Simulation summary

HSE06 gives Li2S (space group No. 62) a volume per atom of 14.2 A^3/atom. Measurements on Li2S (Fm-3m) find a volume of 15.62 Å³/atom (diffraction).